{"compound": "RbF (rubidium fluoride)", "system": "thin film exposing the (001) face, ~11 Å thick", "method": "LDA", "calculated bandgap energy [eV]": 5.14}
{"compound": "CuZnO2", "space_group": "P3m1", "method": "MACE-MPA-0 (machine-learned potential)", "ΔHf [eV atom⁻¹]": -1.03}
{"compound": "ordered In0.5Ga0.5Se", "space_group": "P6_3mc, #186", "system": "ultrathin sheet, 1L", "method": "LDA", "reciprocal of the direction-averaged inverse hole effective mass [m₀]": 3.433}
{"compound": "Bi2Sb4Te9", "space_group": "C2/m, #12", "system": "ultrathin sheet, 2L", "method": "PBE+D3(BJ)", "average nearest-neighbor distance [angstrom]": 3.031, "height difference Δz between the highest and lowest atoms [angstrom]": 17.59, "average spacing between neighboring layers [angstrom]": 10.10}
{"compound": "Ag5CuGe2", "space_group": "Pmm2", "system": "Zn substituting for Ge (site 1 of 2), 12.5% Zn", "method": "vdW-DF", "DOS near EF (about ±0.4 eV) [states/eV per atom]": 0.290}
{"compound": "delafossite silver indium oxide", "space_group": "R-3m, #166", "system": "P atom occupying an O lattice site (P_O), 1 in every 14 substituted", "method": "GGA-PBEsol", "unit-cell parameter a [angstrom]": 3.315, "cell length c [angstrom]": 19.17, "average nearest-neighbor distance at the 4-coordinate dopant site [angstrom]": 2.436, "per-atom volume change ΔV/V0 [%]": 3.782}
{"compound": "HfSnO4", "space_group": "P-4m2", "method": "LDA", "average electron effective mass [m₀]": 0.29}
{"compound": "MgCdSe2", "space_group": "P3m1", "system": "neutral Se-on-Mg antisite, 36-atom cell, from the pure elements", "method": "GGA-PBE", "formation energy E_f [eV]": 4.06}
{"compound": "alpha-PbO2-type germanium dioxide", "system": "(010) facet, 10.8 Å thick layer", "method": "GGA-PBEsol", "remark": "doubtful: it includes the strain energy of another functional's geometry", "surface energy γ [J m-2]": 1.61}
{"compound": "H2CuSO5", "space_group": "P-1, #2", "method": "PBE+D3(BJ)", "average volume per atom [A^3/atom]": 10.0, "experiment": "volume 9.69 Å³/atom (100 K, diffraction)"}
{"compound": "4H-zinc sulfide", "space_group": "P6_3mc, #186", "system": "(11-20) facet, 3.8 Å thick layer", "method": "HSE06@PBE", "calculated min. direct gap [eV]": 4.194, "experiment": "bulk ZnS (4H, P63mc): band gap 3.85 eV"}
{"compound": "NaBaP", "space_group": "P-62m", "system": "(10-10) surface, 20.4 Å film", "method": "HSE06@PBE", "calculated bandgap energy [eV]": 1.17}
{"compound": "ordered In0.5Ga0.25Al0.25Sb", "space_group": "P-4m2, #115", "method": "GGA-PBEsol", "unit-cell parameter a [angstrom]": 4.477, "cell length c [angstrom]": 12.64}
{"compound": "hexagonal lithium iodide", "system": "(10-10) facet, 7.9 Å thick layer", "method": "PBE+D2", "IP [eV]": 6.59, "experiment": "LiI (Fm-3m): ionisation energy 7.3 eV (photoemission threshold)"}
{"compound": "ordered In0.5Ga0.5Te", "space_group": "Pm, #6", "system": "neutral Ga vacancy defect (Vac_Ga) (site 3 of 3), 24 atoms per supercell, pure elements as reference", "method": "PET-OMat-S (machine-learned potential)", "formation energy E_f [eV]": 0.29}
{"compound": "ordered Mg0.5Zn0.5O", "space_group": "Pmn2_1, #31", "system": "(100) facet, 8.3 Å thick layer", "method": "PBE+D3(BJ)", "IP [eV]": 5.63}